DFT results

Calculations on Ga2PAs [P3m1] (on the lattice of In2PAs) with PBE0 yield a calculated Eg of 0.0 eV. In experiments on unstrained GaP0.5As0.5 (alloy, F-43m), the band gap is 2.05 eV. Calculations on pseudocubic CdIn2Se4 ((001)-plane biaxial strain: -0.5%) with HSE06@PBE yield a calculated Eg of 1.7 eV. As measured, unstrained CdIn2Se4 (P-42m) has a band gap of 1.55 eV (photocurrent spectral response in a photoelectrochemical cell). Calculations on monoclinic Ga2AlN3 [No. 8] ((001)-plane biaxial strain: +0.75%) with PBE0@PBE yield a calculated Eg of 4.3 eV. In the lab, Ga2AlN3 (alloy, P63mc) shows a band gap of 4.09 eV (film, photoluminescence peak). With PBE, we obtain for hexagonal La2Sn [No. 194] a calculated Eg of 0.0 eV. Calculations on CuBiC2O6 [R-3] with GW (G₀W₀@PBE) yield a calculated Eg of 2.0 eV. With PBE+D3(BJ), we obtain for monoclinic GaVS2Se2 [No. 6] (applied [001]–[010] shear of +1.2%) a calculated Eg of 0.0 eV. With LDA, we obtain for L12 VRh3 (+2.4% [001] uniaxial strain) a calculated Eg of 0.0 eV. With PBEsol, we obtain for orthorhombic Si3CGe2 [No. 44] ((001)-plane biaxial strain: +1.5%) a calculated Eg of 0.0 eV. With HSE06, we obtain for trigonal Hg2Zn4Se3Te3 [No. 156] (applied [11-20]–[0001] shear of +6.75%) a calculated Eg of 0.3 eV. Calculations on Ag6GeCrS8 [Pm] (+2% biaxial strain in the (010) plane, other dimensions held) with HSE06 yield a calculated Eg of 0.7 eV. With WC, we obtain for an atomically thin sheet of CrI2 a calculated Eg of 0.4 eV. With PBE, we obtain for ζ-Nb2O5 (uniaxial [100] strain of -1.5%, laterally clamped) a calculated Eg of 2.6 eV. Experimentally, unstrained Nb2O5 (phase not stated) has a band gap of 3.4 eV (approximate).